Ba2V3O9 (space group P21); r²SCAN+U; density 4.54 g/cm3; energy relative to competing phases -1 meV atom⁻¹
KLaSe$_2$ (space group R$\bar{3}$m, no. 166); r²SCAN; mean atomic volume 32.4 Å^3/atom
RbZr$_5$S$_8$ (space group C2/m, no. 12); r²SCAN; density 4.24 g/cm3; energy relative to competing phases 15 meV atom⁻¹; energy of cohesion 5.61 eV atom⁻¹; density of states at the Fermi energy 0.45 per eV per atom
GeSbSe$_3$ (space group P$\bar{3}$1m, no. 162); HSE06+D3; mean atomic volume 25.4 Å^3/atom
LiNb3O8 (space group P21/c), N on O's site; r²SCAN, against HSE06's band edges; peak emission energy E$_{em}$ of the defect 1.50 eV; classical carrier capture barrier ΔE$_b$ 0.49 eV
YNbSi (space group P4/nmm); r²SCAN+rVV10; shear modulus G 55 GPa; modulus of elasticity in tension 141 GPa
titanium monotelluride (TiTe) (space group P6$_3$/mmc, no. 194); r²SCAN; mean atomic volume 23.2 Å^3/atom; vs experiment: volume = 20.34 Å³/atom (diffraction)
(11$\bar{2}$)-oriented Sc$_5$HfN$_4$ surface (space group C2/m, no. 12); PBEsol; surface energy per unit area 1.40 J/m2
Zr$_4$AlC$_2$ (space group Cmcm, no. 63); r²SCAN; frequency of the lowest-lying optic mode at the zone centre 80 cm-1; highest zone-centre vibrational wavenumber excluding the longitudinal-optical (LO) shift 555 cm-1
CdZn2S3 (space group Cc); r²SCAN+rVV10; calculated direct band gap 2.18 eV
Mg8Rh4B (space group Fd-3m); r²SCAN; bulk modulus 83 GPa
selenium hexafluoride (SeF$_6$) (space group R$\bar{3}$, no. 148), (11$\bar{2}$0)-oriented surface; r²SCAN+rVV10; surface energy per unit area 0.12 J/m2
InTi$_3$N$_2$ (space group P6$_3$/mmc, no. 194), neutral V$_{\mathrm{In}}$; r²SCAN; net magnetic moment of the vacancy supercell relative to the pristine supercell 0.00 μB
Ti$_2$CN (space group R$\bar{3}$m, no. 166), He$_{\mathrm{i}}$; r²SCAN; binding energy of a single interstitial He atom -4.93 eV; V(host + one He atom) − V(host) 6.3 Å^3; change in total magnetization of the cell upon insertion of one He atom 0.00 μB
Pt$_3$Bi$_4$Te$_2$ (space group P31m, no. 157); optB86b-vdW; magnetic moment per atom 0.00 μB/atom
α-zinc pyrovanadate; HSE06; calculated band gap 3.95 eV